Au2MgS4Si (space group I-42m, No. 121); DFT (PBEsol) (remark: without LO-TO splitting); maximum zone-center phonon frequency (no LO-TO splitting): 475 cm⁻¹
LiAlS2 (space group I-42d); vdW-DF3-opt1 (remark: without LO-TO splitting); maximum zone-center phonon frequency (no LO-TO splitting): 435 cm⁻¹
rutile F2Mg (space group P42/mnm, No. 136), -3% biaxial strain in the (001) plane; PBEsol+D3 (remark: without LO-TO splitting); maximum zone-center phonon frequency (no LO-TO splitting): 561 cm⁻¹; vs measured: unstrained F2Mg (P42/mnm): highest zone-centre phonon 515 cm⁻¹ (polarized Raman scattering at room temperature)
CdGeO3 (space group R-3c, No. 167); DFT (PBEsol) (remark: without LO-TO splitting); maximum zone-center phonon frequency (no LO-TO splitting): 721 cm⁻¹